Computed values

formula; space group; system; method; remark; result; lab value
Zr2CN; No. 58; -; DFT-LDA; -; cell volume per atom 12.0 Å³/atom; -
tantalum monophosphide; No. 187; lattice parameters set to MoP values; GGA-PBE; -; "density of states within about 0.2 eV of the Fermi energy 0.153 states/eV per atom; average band velocity magnitude at E_F 4.524 10⁵ m/s"; -
rutile tin(IV) oxide; -; -; SevenNet-l3i5 (machine-learned potential); -; lowest optical phonon frequency at Γ (imaginary shown as negative) 112.2 1/cm; -
B2 TiRu; No. 221; under biaxial strain of -2.4% in the (001) plane, other dimensions fixed; GGA-PBEsol; -; calculated bandgap energy 0.00 eV; unstrained TiRu (B2, Pm-3m): band gap = 0 eV (a metal, no gap)
caesium platinide; No. 194; -; DFT-LDA; -; cell volume per atom 31.4 Å³/atom; -
CaSnO3; R3m; -; DFT-LDA; -; cell volume per atom 12.9 Å³/atom; CaSnO3 (Pm-3m): volume = 10.97 Å³/atom (diffraction)
Sn2Si4C5Ge; No. 8; +4.5% [010]/[100] shear strain; GGA-PBEsol; -; "density of states within about 0.4 eV of the Fermi energy 0.121 states/eV per atom; E_strain 7.171 meV atom⁻¹; shear stress 3.792 GPa"; -
Sr2PbTiO6; No. 38; -; SevenNet-l3i5 (machine-learned potential); without LO-TO splitting; maximum zone-center phonon frequency (no LO-TO splitting) 701 1/cm; -
trizirconium tetranitride; No. 220; -; r2SCAN+rVV10; -; calculated bandgap energy 1.87 eV; "Zr3N4 (cubic Th3P4 type, I-43d): band gap = 1.6 eV (direct; spectroscopy combined with theory, soft X-ray spectroscopy)"
ordered Sc0.25Ga0.75N; No. 221; -; GFN1-xTB (tight binding); -; bulk elastic modulus 90 GPa; -
PbGeSi4N8; No. 6; -; HSE06@PBE; -; calculated bandgap energy 2.69 eV; -
ZnN2O6; No. 205; +3% strain applied along the [111] axis; GGA-PBEsol; -; "directionally averaged hole effective mass (harmonic mean) 3.431 m_e; E_strain 1.575 meV atom⁻¹; stress along the uniaxial loading direction (positive for tension) 1.808 GPa"; -
HfPtSe3Te; -; sheet; r²SCAN; doubtful; CBM depth below vacuum 4.57 eV; -
LaYCo4Cu4As4; No. 6; -; GGA-PBEsol; -; average Cu-site bond length (first coordination sphere) 2.654 Å; -
ordered Hf0.5Zr0.5C; No. 166; +4.5% [1-100]/[0001] shear strain; GGA-PBE; -; "density of states within about 0.2 eV of the Fermi energy 0.144 states/eV per atom; E_strain 14.99 meV atom⁻¹; shear stress 8.408 GPa"; -
thorium monosilicide; No. 194; wurtzite input cell; r2SCAN+SOC; -; heat of formation -0.30 eV per atom; ThSi (Pnma): formation enthalpy = -126 kJ/mol, or -0.653 eV/atom (298 K)
ordered NiGe0.25Si0.75; No. 146; under biaxial strain of -0.5% in the (0001) plane; GGA-PBE; -; out-of-plane strain ε_⊥ for the (0001) orientation 0.555 %; -
EuGa2P2; No. 10; -; PBE+U; -; magnetic moment per atom 1.40 μB/atom; -
HfZrO3Te; -; sheet, +2% uniaxial strain along a shortest lattice vector; GGA-PBE; doubtful; E_vac − E_VBM 5.05 eV; -
Ta3Nb5N8; Pm; -; GGA-PBEsol; -; "unit cell dimension a 5.112 Å; cell length b 5.530 Å; lattice parameter c 5.911 Å; calculated density 11.13 g/cm³; average nearest-neighbor distance ⟨d_NN⟩ 2.185 Å; angle between the a and c axes of the conventional cell 90.01 °"; -
AsSbSTe2; No. 160; -; PET-MAD-S 1.6+D3(BJ) (machine-learned potential); -; lowest optical phonon frequency at Γ (imaginary shown as negative) 26.88 1/cm; -
Pb2SnTiO6; No. 25; +2.25% [100]/[001] shear strain; HSE; -; calculated smallest direct gap 3.091 eV; -
nickel(IV) oxide; No. 63; -; PBE+D3(BJ); -; cell volume per atom 9.3 Å³/atom; -
Al4P2AsSb; No. 25; -1.5% strain applied along the [001] axis; SevenNet-0 (machine-learned potential); -; "E_strain 1.080 meV atom⁻¹; stress along the uniaxial loading direction (positive for tension) -0.960 GPa"; -
MnVO3; No. 161; -; r²SCAN; doubtful: it relaxed to a cell whose proportions differ from the given one's by over 8%; "density of states within about 0.2 eV of the Fermi energy 0.599 states/eV per atom; DOS spin polarization near E_F -23.82 %; max. atomic spin moment m_s 3.409 μB"; -
InAlO3; No. 221; P = 4 GPa; DFT-LDA; -; calculated bandgap energy 0.00 eV; -
Pt2Rh; No. 164; -; GGA-PBE; -; lowest optical phonon frequency at Γ (imaginary shown as negative) 73.85 1/cm; -
MgScGaO4; No. 160; +3% strain applied along the [0001] axis; GGA-PBE; -; "E_strain 5.184 meV atom⁻¹; stress along the uniaxial loading direction (positive for tension) 4.930 GPa"; -
ordered Mg0.4Zn0.6O; No. 8; under biaxial strain of -1.5% in the (001) plane, other dimensions fixed; GGA-PBE; -; "E_strain 5.250 meV atom⁻¹; mean in-plane normal stress in the tension-positive convention -4.394 GPa"; -
AlBP2; P3m1; on the lattice of GaBP2; r²SCAN; -; lowest optical phonon frequency at Γ (imaginary shown as negative) 133.6 1/cm; -
palladium; No. 225; -; GGA-PBE; -; "unit cell dimension a 3.945 Å; calculated density 11.52 g/cm³; average nearest-neighbor distance ⟨d_NN⟩ 2.789 Å"; a = 3.887 Å (polycrystal, energy dispersive XRD), density = 12 g/cm³ (cubic, 293 K)
rutile MnF2; P42/mnm; on the lattice of FeF2; GGA-PBEsol; -; max. atomic spin moment m_s 4.851 μB; unstrained MnF2 (P42/mnm): ordered moment = 5.12 μB (for Mn, neutron powder diffraction)